First-principles data

DFT-r2SCAN predicts that LaCuSeS in P21/c has an energy above the convex hull of 0.0 meV per atom, an atomisation energy per atom of 4.97 eV per atom and a D_calc of 5.98 g cm⁻³.
DFT-r2SCAN gives the Ti 2p photoelectron line of Ti2In5 in P4/mbm (reference: titanium, in space group 194) an electron binding energy with the Fermi level taken as zero of 453.69 eV, a chemical shift of the core level of -0.11 eV, an initial-state shift of 0.38 eV and a screening correction to the initial-state core-level shift of -0.49 eV.
r²SCAN with spin–orbit coupling predicts that holes in Si2Te3S in Cm (remark: The undoped crystal's own electrons and holes change the coefficient by 10 μV/K or more up to 10¹⁹ per cm³ at 900 K, and the second set's often at heavier doping and lower temperature too. Those values hang on the gap, and on giving electrons and holes the same relaxation time. r2SCAN usually makes a gap too narrow. HSE06 gives these bands a gap of 1.38 eV) has a Seebeck coefficient S at T = 900 K and doping concentration 1e+18 cm⁻³ of 166 uV/K, a Seebeck coefficient S at T = 900 K and doping concentration 1e+19 cm⁻³ of 529 uV/K, a Seebeck coefficient S at T = 900 K and doping concentration 1e+20 cm⁻³ of 345 uV/K and a Seebeck coefficient S at T = 900 K and doping concentration 1e+21 cm⁻³ of 150 uV/K.
DFT-r2SCAN predicts that Ba3Sr9Al4O16F4 in P422 has a 1D u_rms(Ba) at 298 K of 0.081 Å, a 1D u_rms(Sr) at 298 K of 0.079 Å, a 1D u_rms(Al) at 298 K of 0.066 Å, a 1D u_rms(O) at 298 K of 0.094 Å and a 1D u_rms(F) at 298 K of 0.096 Å.
DFT-r2SCAN predicts that Sr2SnSe3F2 in Pnma has a mean atomic volume of 23 A^3/atom. In the lab, it shows a volume of 22.67 Å³/atom (diffraction).
DFT-r2SCAN gives MgPd2 in Pnma a 1D u_rms(Mg) at 298 K of 0.093 Å and a 1D u_rms(Pd) at 298 K of 0.085 Å.
DFT-r2SCAN gives Zr3CN2 in Immm an upper limit of the phonon spectrum of 609 1/cm, an arithmetic mean of the phonon frequencies of 345 1/cm, a TD derived from the average phonon frequency of 663 K, a largest gap in the phonon spectrum of 154 1/cm, a zero-point energy (ZPE) of 64.2 meV per atom and a specific isochoric heat capacity cv at T = 298 K of 0.372 J/g·K.
r²SCAN+U gives MgNi2O4 in I41/a a magnetic moment per atom of 0.3 μB per atom.